Calculated properties

Ba2Au4Ga3Sn (C222), Ni substituting for Au (site 2 of 3), 1 in 12
functional: r²SCAN
a-axis length: 6.667 Å
b: 6.661 Å
lattice parameter c: 10.53 Å
average nearest-neighbor distance at the 4-coordinate dopant site: 2.441 Å
volume change per atom: -1.360 %

CaMgP$_2$Se$_6$, neutral Mg-on-P antisite (Mg$_{P}$) in a sheet, 30-atom simulation cell, with respect to the elemental phases
functional: LDA
remark: doubtful: it includes the strain energy of another functional's geometry
defect formation enthalpy ΔH$_f$: 1.80 eV

NaAg2Cl3 (I4/mmm), (100) surface, 5.8 Å film
functional: HISS
electron affinity (EA): 3.11 eV

Tl2MnSiSe4 (I-42m)
functional: r2SCAN+rVV10
remark: not the ground state
harmonic mean of the directional hole effective masses: 0.763 m_0
maximum spin magnetic moment on a single atom: 4.481 Bohr magnetons

SrPt$_4$Ga$_2$ (P4$_2$/mnm), (001) face, d$_{slab}$ = 10.0 Å
functional: r²SCAN
average nearest-neighbor distance: 2.593 Å
vertical distance between the film's topmost and bottommost nuclei: 8.164 Å
minimum distance between any two atoms: 2.460 Å

cubic Hf3N4 (I-43d), Bi substituting for Hf, 1 in 12
functional: HSE
calculated largest gap near E$_F$: 0.597 eV
calculated ε(lowest unoccupied) − ε(highest occupied): 0.000 eV
measured: undoped Hf3N4 (I-43d): band gap 1.8 eV (at an unstated temperature, by x-ray absorption and emission)

CoPtNi$_2$ (P4mm), Ir at the Pt position (Ir$_{Pt}$), site fraction 1/8
functional: optPBE-vdW
N(E) within ~0.4 eV of E$_F$: 1.403 states/eV per atom
spin polarization P close to the Fermi level: -49.82 %
total spin magnetic moment of the cell: 25.93 Bohr magnetons
maximum spin magnetic moment on a single atom: 1.748 Bohr magnetons

B1 ScN, Ti at the Sc position (Ti$_{Sc}$), site fraction 1/16
functional: GGA-PBEsol
N(E) within ~0.4 eV of E$_F$: 0.078 states/eV per atom

Y4Se3STe2 (C2)
functional: HSE
formation energy from the elements: -2.04 eV per atom

NbSi2C3 (Imm2)
functional: PET-OMat-S (machine-learned potential)
bulk modulus K: 190 GPa

TaMoReSe$_6$ (Cm)
functional: rVV10
bulk modulus K: 49 GPa

BSe (P-3m1), 2D sheet, 1-layer slab
functional: HSE06+D3
calculated E$_g$^dir: 4.357 eV